Simulation summary

1. RuCoAl2 (P4/mmm): DFT (LDA) (remark: without LO-TO splitting) maximum zone-center phonon frequency (no LO-TO splitting) 395 cm^-1
2. GaAlPSb (R3m): PET-OMat-S+D3(BJ) (machine-learned potential) (remark: without LO-TO splitting) maximum zone-center phonon frequency (no LO-TO splitting) 386 cm^-1
3. CdZnAsBr (R3m): PET-MAD-S 1.6+D3(BJ) (machine-learned potential) (remark: without LO-TO splitting) maximum zone-center phonon frequency (no LO-TO splitting) 266 cm^-1
4. BiVSe4 (P21/m), started as P21: PET-OMat-S (machine-learned potential) (remark: without LO-TO splitting) maximum zone-center phonon frequency (no LO-TO splitting) 378 cm^-1
5. cubic GaN: rSCAN (remark: doubtful; without LO-TO splitting) maximum zone-center phonon frequency (no LO-TO splitting) 591 cm^-1 [lab value: highest zone-centre phonon 552 cm⁻¹]
6. zincblende AlAs (F-43m), (001)-plane biaxial strain: -1.5%: DFT-PBE (remark: without LO-TO splitting) maximum zone-center phonon frequency (no LO-TO splitting) 354 cm^-1 [lab value: unstrained AlAs (zinc blende, F-43m): highest zone-centre phonon 363 cm⁻¹ (Raman)]
7. NaO4I (I4_1/a), [110] axis strained uniaxially by +1.2%: DFT (LDA) (remark: without LO-TO splitting) maximum zone-center phonon frequency (no LO-TO splitting) 824 cm^-1 [lab value: unstrained NaO4I (I41/a): highest zone-centre phonon 847.3 cm⁻¹ (powder, 293 K, Raman)]
8. YSc (P-6m2): DFT-PBE (remark: without LO-TO splitting) maximum zone-center phonon frequency (no LO-TO splitting) 187 cm^-1
9. NaMgSb (P4/nmm), -3.6% biaxial strain in the (001) plane: DFT-PBE (remark: without LO-TO splitting) maximum zone-center phonon frequency (no LO-TO splitting) 289 cm^-1
10. LiOH (P4/nmm), +0.75% uniaxial strain along [100]: PBE+D3(BJ) (remark: without LO-TO splitting) maximum zone-center phonon frequency (no LO-TO splitting) 3780 cm^-1 [lab value: unstrained LiOH (P4/nmm): highest zone-centre phonon 3678 cm⁻¹ (powder, infrared absorption)]
11. Na3Bi (Fm-3m): MACE-MPA-0 (machine-learned potential) (remark: without LO-TO splitting) maximum zone-center phonon frequency (no LO-TO splitting) 152 cm^-1
12. InBNP (P-6m2): PBE+D3 (remark: without LO-TO splitting) maximum zone-center phonon frequency (no LO-TO splitting) 733 cm^-1